At the DFT-PBEsol level, CuPS2 (space group Amm2) shows a density of states within about 0.2 eV of the Fermi level of 0.321 states/eV per atom and a mean Fermi velocity of 5.323 10⁵ m/s.

At the DFT (r2SCAN) level, TiWO5 (space group Pmm2) (under uniaxial strain of -0.8% in the [010] direction) shows an energy relative to the unstrained cell of 0.680 meV/atom and a uniaxial stress, positive in tension of -1.843 GPa.

At the DFT-PBE level, ScFeRh (space group Imma) (+1.5% isotropic strain within the (001) plane) shows a volume of 16 Å³/atom.

At the revTPSS level, SrVN2 (space group P4/nmm) (at p = 20 GPa) shows a density of states within about 0.2 eV of the Fermi level of 0.633 states/eV per atom.

At the DFT-PBEsol level, InCoF4 (space group P-43m) shows a calculated band gap of 0.0 eV.

According to GFN1-xTB (tight binding), diamond-cubic Ge has a transverse speed of sound in a polycrystal of 2.628 km/s and an elastic Debye temperature of 300.8 K. When it is measured, the transverse speed of sound is 3.1 km/s (293 K) and the Debye temperature is 374 K (pure).

According to SevenNet-0 (machine-learned potential), Cu3In2GaSe6 (space group P-4m2) has a formation energy of -0.5 eV/atom.

According to DFT-PBEsol, CaMg2Bi2 (space group P-3m1) (-1.5% uniaxial strain along [11-20]) has a volume of 29 Å³/atom. In experiments on unstrained CaMg2Bi2 (P-3m1), the volume is 29.76 Å³/atom (diffraction).

At the DFT-PBEsol level, Ta3W2C5 (space group C2/m) ((001) biaxial strain, ε∥ = -4.5%, ε⊥ = 0) shows a calculated band gap of 0.0 eV.

According to DFT (LDA), Al3BN4 (space group P3m1) (at 6 GPa) has a lattice constant a of 2.937 Å, a lattice constant c of 9.508 Å, a density of 3.455 g/cm³, a mean distance to the nearest neighbour of 1.732 Å, a shortest distance from B to its first shell of neighbours of 1.501 Å and a longest distance from B to its first shell of neighbours of 1.501 Å.

According to DFT-PBEsol, Pt3PdGeSi3 (space group Pm) ((010) biaxial strain, ε∥ = +1%, ε⊥ = 0) has a density of states within about 0.2 eV of the Fermi level of 0.249 states/eV per atom, an energy relative to the unstrained cell of 3.378 meV/atom and a mean in-plane stress, positive in tension of 3.722 GPa.

According to PET-OMat-S (machine-learned potential), ordered Ge1.5Sn1.5N4 (space group P-6) has a bulk modulus of 94 GPa.

At the MACE-MPA-0 (machine-learned potential) level, ordered ZnS0.5Se0.5 (space group P3m1) ((0001) biaxial strain, ε∥ = +2%, ε⊥ = 0) shows an energy relative to the unstrained cell of 7.779 meV/atom and a mean in-plane stress, positive in tension of 2.700 GPa.

At the DFT-PBEsol level, ZnS (space group P3m1) (-3% isotropic strain within the (0001) plane) shows an electron effective mass of 0.18 m_e. As measured, unstrained ZnS (hexagonal (C6v)) has an electron mass of 0.28 m_e (single crystal).

At the DFT-PBEsol level, TiSiC2 (space group P3m1) (+2% biaxial strain in the (0001) plane) shows a lowest optical phonon at the zone centre (negative if imaginary) of 110.8 cm⁻¹, a mean electronic relative permittivity of 12.79 and a long-wavelength refractive index (mean over directions) of 3.576.

According to GW (G0W0@PBEsol), Cs2AlGaS4 (space group C2) (-2.4% isotropic strain within the (001) plane) has a calculated band gap of 5.0 eV.

According to DFT (r2SCAN), TaSi3C2Ge2 (space group Cmm2) (at p = 5 GPa) has a lattice constant a of 6.618 Å, a lattice constant b of 7.457 Å, a lattice constant c of 4.739 Å, a density of 6.170 g/cm³ and a mean distance to the nearest neighbour of 2.031 Å.

According to DFT (r2SCAN), SnO2 (space group P3_221) has a calculated band gap of 2.3 eV. In the lab, SnO2 (rutile, P42/mnm) shows a band gap of 3.8 eV (powder, UV-vis-NIR diffuse reflectance).

According to LAK, TiMoIr3Co3 (space group P-4m2) (+2% isotropic strain within the (001) plane) has a density of states within about 0.2 eV of the Fermi level of 0.544 states/eV per atom, an energy relative to the unstrained cell of 13.81 meV/atom and a mean in-plane stress, positive in tension of 8.059 GPa.

According to PBE+D3(BJ), CdP2 (space group Pna21) has an electron effective mass of 0.54 m_e.

At the rev-vdW-DF2 level, Sn8S2Se5Te (space group Pm) shows a volume of 27 Å³/atom.

At the HSEsol level, Ba2HfCrO6 (space group P4/mmm) shows a largest spin moment on one atom of 2.083 μB.

According to DFT-PBEsol, BAl3Sb4 (space group Pmm2) (at p = 1.5 GPa) has a volume of 24 Å³/atom.

According to DFT-PBEsol, Ag6GeCrS8 (space group Pm) (+2% biaxial strain in the (010) plane) has a lattice constant a of 6.684 Å, a lattice constant b of 7.453 Å, a lattice constant c of 6.855 Å, a density of 5.000 g/cm³, a mean distance to the nearest neighbour of 2.284 Å and a shortest distance from S to its first shell of neighbours of 2.086 Å.

According to DFT (LDA), Sn5GeSi4 (space group Imm2) has a calculated band gap of 0.3 eV.

At the DFT (r2SCAN) level, CoPt3GeSi3 (space group Pm) (remark: doubtful: it includes the strain energy of another functional's geometry) shows a formation energy of -0.6 eV/atom.

At the PW91 level, Li2AuSn (space group F-43m) shows a density of states within about 0.2 eV of the Fermi level of 0.261 states/eV per atom and a mean Fermi velocity of 10.29 10⁵ m/s.

According to HSE06@PBE, tetragonal ZrO2 (-0.75% isotropic strain within the (110) plane) has a calculated smallest direct gap of 6.113 eV. As measured, ZrO2 (tetragonal, P42/nmc) has a smallest direct gap of 5.87 eV (film, nanostructure, 5 nm layers in Al2O3 nanolaminate, Al2O3 absorption subtracted, optical transmission and reflection).

At the SevenNet-0 (machine-learned potential) level, Co3Ni4Cu (space group P2/m) (remark: without LO-TO splitting) shows a highest zone-center phonon of 284 cm-1.

At the PET-MAD-S 1.6 (machine-learned potential) level, GaAl2PAs2 (space group P3m1) (-3.6% biaxial strain in the (0001) plane) shows a volume of 21 Å³/atom.

At the DFT-PBEsol level, Mn2Se3 (space group R-3) shows a density of 6.565 g/cm³, a mean distance to the nearest neighbour of 2.437 Å, a lattice constant a of 6.101 Å, a lattice constant c of 16.33 Å and a mean distance from the Se site to its 4 nearest neighbours of 2.438 Å.

According to DFT-PBEsol, MnFeCo2Ni4 (space group C2/m) (under uniaxial strain of -3.6% in the [001] direction) has a magnetic moment of 1.3 μB/atom.